{"compound": "monoclinic YPdGe2(010) slab", "space_group": "P21/m", "system": "8.5 Å thick film", "method": "r2SCAN meta-GGA", "DOS near EF (about ±0.2 eV) [states/eV per atom]": 0.454}
{"compound": "tetragonal CuAlTe2", "space_group": "I-42d", "system": "Ge-on-Te substitution (Ge(Te)), 1 out of 16", "method": "HSE06 hybrid DFT", "remark": "doubtful: it includes the strain energy of another functional's geometry", "substitutional energy [eV]": 2.79}
{"compound": "orthorhombic InGa7Sb8", "space_group": "Pmm2", "system": "neutral Sb vacancy defect (v(Sb)) (site 6 of 6), 32-atom simulation cell", "method": "MS0", "theoretical energy of the lowest unoccupied state relative to the highest occupied state [eV]": 0.000}
{"compound": "TaSi2C3", "space_group": "Cm", "system": "neutral Ta-on-Si antisite (site 3 of 4), 36-atom cell", "method": "r2SCAN meta-GGA", "DOS near EF (about ±0.4 eV) [states/eV per atom]": 0.219}
{"compound": "MoZn3", "space_group": "Pm-3m", "system": "neutral Zn vacancy, 32-atom cell", "method": "r2SCAN+SOC", "DOS near EF (about ±0.4 eV) [states/eV per atom]": 0.245}
{"compound": "tetragonal Ti3TaRu2", "space_group": "P4/mmm", "method": "GGA-PBEsol", "formation energy [eV per atom]": -0.50}
{"compound": "NpAsTe", "space_group": "P4/nmm", "system": "(100) surface, 8.1 Å film", "method": "optB86b-vdW+SOC", "magnetic moment [μB/atom]": 1.11}
{"compound": "tetragonal Ga2Te5(101) slab", "space_group": "I4/m", "system": "20.6 Å thick film", "method": "HSE06 hybrid DFT", "theoretical bandgap energy [eV]": 1.53, "lab value": "Ga2Te5 (I4/m): smallest direct gap = 1.36 eV (film, optical absorption corrected for scattering)"}
{"compound": "KH3O2", "space_group": "P21/c", "method": "HSE06 hybrid DFT", "lattice parameter a [Å]": 5.907, "unit-cell parameter b [Å]": 5.806, "c-axis lattice parameter [Å]": 7.865}
{"compound": "Li2IrBr6", "space_group": "R-3", "method": "optPBE-vdW", "DOS near EF (about ±0.4 eV) [states/eV per atom]": 0.705}
{"compound": "rhombohedral TiMo2Si2C5", "space_group": "R3m", "system": "neutral Ti vacancy defect (v(Ti)), 40-atom simulation cell", "method": "r2SCAN+SOC", "DOS near EF (about ±0.4 eV) [states/eV per atom]": 0.345}
{"compound": "hexagonal TaIrRh(10-10) slab", "space_group": "P63/mmc", "system": "15.2 Å thick film", "method": "r2SCAN meta-GGA", "work function φ [eV]": 3.91}
{"compound": "InPd4Sb3", "space_group": "Imm2", "system": "(010) surface, 5.6 Å film", "method": "r2SCAN meta-GGA", "average nearest-neighbour interatomic distance [Å]": 2.642, "extent of the slab's atomic coordinates along the surface normal [Å]": 5.118, "smallest interatomic separation [Å]": 2.601}
{"compound": "monoclinic PdCuAu3", "space_group": "Cm", "method": "PET-OMAD-S (machine-learned potential)", "B0 [GPa]": 168}
{"compound": "orthorhombic ZnTiO3", "space_group": "Cmc21", "method": "HISS", "theoretical lowest direct band-gap energy E_dir [eV]": 4.910, "mh* (harmonic average over directions) [m_e]": 1.460, "lab value": "ZnTiO3 (R-3): band gap = 3.1 eV"}
{"compound": "Nd2Ni2Al", "space_group": "Immm", "method": "GGA-PBEsol", "DOS near EF (about ±0.2 eV) [states/eV per atom]": 2.806, "degree of spin polarisation around EF [%]": 72.51, "maximum site-projected spin moment [μ_B]": 3.228}
{"compound": "monoclinic TlHClBr(010) slab", "space_group": "Cm", "system": "12.5 Å thick film", "method": "HLE17", "theoretical lowest direct band-gap energy E_dir [eV]": 4.537}
{"compound": "orthorhombic W3CrB4(100) slab", "space_group": "Imm2", "system": "6.1 Å thick film", "method": "r2SCAN meta-GGA", "average nearest-neighbour interatomic distance [Å]": 2.025, "extent of the slab's atomic coordinates along the surface normal [Å]": 4.682, "smallest interatomic separation [Å]": 1.788}
{"compound": "cubic TaMn4Zn", "space_group": "F-43m", "system": "neutral Zn-on-Ta antisite defect (Zn(Ta)), 24-atom simulation cell", "method": "DFT-LDA", "remark": "doubtful", "DOS near EF (about ±0.4 eV) [states/eV per atom]": 1.319, "total spin magnetic moment of the cell [μ_B]": 1.187, "maximum site-projected spin moment [μ_B]": 0.147}
{"compound": "triclinic Cd5Hg3Se6Te2", "space_group": "P1", "system": "Bi-on-Te substitution (Bi(Te)) (next to 2 Cd and 2 Hg), 1 out of 4", "method": "rVV10", "remark": "doubtful: it includes the strain energy of another functional's geometry", "substitutional energy [eV]": 1.34}
{"compound": "K2NaScF6", "system": "(100) slab, thickness: approx. 12 Å", "method": "HISS", "theoretical bandgap energy [eV]": 7.89}
{"compound": "orthorhombic TiNb2WAl12", "space_group": "Cmm2", "method": "LAK", "DOS near EF (about ±0.4 eV) [states/eV per atom]": 0.177}
{"compound": "tetragonal Fe2PtPdNi2(110) slab", "space_group": "P4/mmm", "system": "3.7 Å thick film", "method": "r2SCAN+rVV10", "work function φ [eV]": 4.91}
{"compound": "Zr4CoGa", "space_group": "P4/mcc", "system": "(101) surface, 4.1 Å film", "method": "vdW-DF-C09", "remark": "doubtful: it includes the strain energy of another functional's geometry", "E_surf [J m-2]": 2.13}